First-principles data

At the DFT-PBEsol level, Ni (space group Fm-3m, #225) shows a bulk modulus B_0 of 232 GPa. Experiment gives Ni (Fm-3m) a bulk modulus of 190 GPa (fcc).
At the DFT-PBE level, wurtzite ZnO (space group P63mc) shows an average volume per atom of 12.4 Å³/atom. As measured, it has a volume of 11.90 Å³/atom (298 K, diffraction).
According to SevenNet-0 (machine-learned potential), FeCrO3 (space group R3c, #161) ((0001) in-plane biaxial strain of +2%) has an E(ε) − E(0) of 6.679 meV atom⁻¹ and a mean in-plane stress (negative in compression) of 5.116 GPa.
According to DFT-PBE, SnZn5 (space group R32, #155) has a unit cell dimension a of 4.622 Å, a unit-cell parameter c of 18.15 Å, a ρ of 6.611 g/cm³, an average distance from each atom to its closest neighbor of 2.681 Å, a distance from tin to the closest atom in its first coordination shell of 2.787 Å and a longest Sn–X distance (X = first-shell neighbor) of 2.787 Å.
At the DFT-PBEsol level, GaAl2Sb3 (space group Imm2) (+0.75% uniaxial strain along [010]) shows an average volume per atom of 29.2 Å³/atom.
At the MACE-MPA-0 (machine-learned potential) level, Pt3Cd3In2 (space group Pmm2) (-0.5% uniaxial strain along [010]) shows an average volume per atom of 18.9 Å³/atom.
According to PBE+D3(BJ), BaO (space group P4/nmm, #129) (with the lattice vectors of PbO) (remark: doubtful) has a harmonic mean of the directional hole effective masses of 1.508 m₀.
At the DFT (LDA) level, a two-dimensional (2D) nanosheet of In2SeS (remark: without LO-TO splitting) shows a top zone-centre optical mode of 286 cm-1.
According to BLYP, cryolite-type ScNa3Cl6 ((001) in-plane biaxial strain of -1.6%) has a computed E_g (direct) of 4.003 eV.
According to DFT (LDA), GaAl3As3Sb (space group Cm) (+4.5% shear strain between [001] and [010]) has an electron effective mass m* of 0.31 m₀.
At the DFT (LDA) level, hexagonal close-packed Ir (+2% biaxial (0001) strain at constant perpendicular cell length) (remark: doubtful) shows an average electron speed at the Fermi level of 5.033 10⁵ m/s.
At the MS2 level, VMnAs2Br2 (space group Pm, #6) (remark: doubtful) shows a density of states N(E) averaged over approximately E_F ± 0.2 eV of 0.301 states/eV per atom and a near-E_F spin polarization of 57.21 %.